Calculated properties

When In2CrTe4 in P-3m1, trigonal is calculated with r²SCAN+rVV10, the ρ is 5.71 g/cc, the energy above the convex hull of competing phases is 38 meV atom⁻¹, the cohesive energy Ec is 3.12 eV/atom and the density of states at the Fermi energy is 0.30 per eV per atom.
When W2Sb in P4/nmm, tetragonal is calculated with r2SCAN meta-GGA, the net magnetization is 0.00 μB per atom.
When PdCuAu3 in Cm, monoclinic is calculated with r2SCAN meta-GGA, the formation energy from the elements is -0.08 eV/atom.
We ran r2SCAN meta-GGA on Ca4La4IrPd31Al8 in Pmmm and found that its ρ is 9.20 g/cc, its energy above the convex hull of competing phases is 54 meV atom⁻¹, its cohesive energy Ec is 4.68 eV/atom and its density of states at the Fermi energy is 0.36 per eV per atom.
When CdAl4As2Se4 in C222, orthorhombic is calculated with r²SCAN+rVV10, the net magnetization is 0.00 μB per atom.
We ran r2SCAN meta-GGA on FeRu2Bi in Fm-3m, cubic and found that its formation energy from the elements is 0.30 eV/atom.
When a (21-30)-oriented 6H-BaTcO3 surface is calculated with r2SCAN meta-GGA, the VBM depth below vacuum is 3.36 eV.
We ran r2SCAN meta-GGA on a (10-10)-oriented Ti5W4Al2B4C5 surface in P63/mmc, hexagonal and found that its specific surface energy is 2.42 J m-2.
We ran r²SCAN+U on LiBa8Cu3(AsO4)7(SO4) in P1, triclinic and found that its mean atomic volume is 17.2 Å³/atom.
We ran r2SCAN meta-GGA on Ba3Ag2O5 in Pbca, orthorhombic and found that its ρ is 6.62 g/cc, its energy above the convex hull of competing phases is 27 meV atom⁻¹ and its cohesive energy Ec is 4.45 eV/atom.
When Rb3Sc7Zr3S15 in Cm, monoclinic is calculated with r2SCAN meta-GGA, the formation energy from the elements is -2.01 eV/atom.
We ran r2SCAN meta-GGA on Cu7InAl6O14 in P63/m, hexagonal and found that its ρ is 5.38 g/cc, its energy above the convex hull of competing phases is 36 meV atom⁻¹ and its cohesive energy Ec is 5.37 eV/atom.
We ran r²SCANh on Y4BiTa11O36 in P-1, triclinic and found that its formation energy from the elements is -3.17 eV/atom.
When Ag6Re2O8TeSe in P21 is calculated with HSE06 hybrid DFT, the calculated energy band gap is 1.88 eV.
We ran r2SCAN meta-GGA on VBO4 in P21, monoclinic and found that its net magnetization is 0.00 μB per atom.
We ran r2SCAN meta-GGA on MoCrAl3Si in C2, monoclinic and found that its formation energy from the elements is -0.22 eV/atom.
When Fe7Pd3 in P4/mmm, tetragonal is calculated with r2SCAN meta-GGA, the modulus of elasticity in shear is 34 GPa and the modulus of elasticity in tension is 96 GPa. In the lab, Fe7Pd3 (alloy, Fm-3m) shows a Young's modulus of 72 GPa (295 K, vibrating reed).
When chalcopyrite CdSiAs2 is calculated with G0W0 from r²SCAN (with r²SCAN's spin-orbit coupling added), the smallest direct bandgap in single-shot GW (G₀W₀) with spin–orbit effects is 1.45 eV and the calculated offset of the smallest direct gap above the band gap in G0W0 with SOC is 0.00 eV.
When Ca4NiGe3 in C2/m, monoclinic is calculated with r2SCAN meta-GGA, the net magnetization is 0.00 μB per atom.
We ran RPBE on the (001) surface of Zr3H5 in C2/m and found that its E_ads(H) from RPBE is -0.69 eV, its E_ads(N) from RPBE is -1.58 eV and its hydrogen adsorption energy minus nitrogen adsorption energy calculated with the RPBE functional is 0.89 eV.
We ran r2SCAN meta-GGA on Ti4W5Re3Au3 in I4mm, tetragonal and found that its mean atomic volume is 15.9 Å³/atom.
We ran r2SCAN meta-GGA on Hf7TiO16 in P-1, triclinic and found that its modulus of elasticity in shear is 97 GPa and its modulus of elasticity in tension is 251 GPa.
We ran r2SCAN meta-GGA on ScPt2Sn in Fm-3m, cubic and found that its formation energy from the elements is -0.93 eV/atom.
We ran r2SCAN meta-GGA on InZr2N3 in P-3m1, trigonal and found that its ρ is 6.50 g/cc, its energy above the convex hull of competing phases is 146 meV atom⁻¹ and its cohesive energy Ec is 5.96 eV/atom.